Benchmark for MgMn6Ge6 (P6/mmm)

### Lattice constant a
| source | value | notes |
|---|---|---|
| PBE | 5.161 Å | calculated |
| r2SCAN | 5.148 Å | calculated |
| measured | 5.203 Å | X-ray powder diffraction |

### Lattice constant c
| source | value | notes |
|---|---|---|
| PBE | 8.063 Å | calculated |
| r2SCAN | 8.101 Å | calculated |
| measured | 8.091 Å | X-ray powder diffraction |

### Net moment
| source | value | notes |
|---|---|---|
| PBEsol | 0.867 μB/atom | calculated |
| r2SCAN+rVV10 | 1.068 μB/atom | calculated |
| LDA | 0.854 μB/atom | calculated |
| PBE | 0.927 μB/atom | calculated |
| r2SCAN | 1.069 μB/atom | calculated |
| measured | 0.9385 μB | saturation moment per atom, polycrystal, in a saturating field, 5 K, magnetisation at 9 T |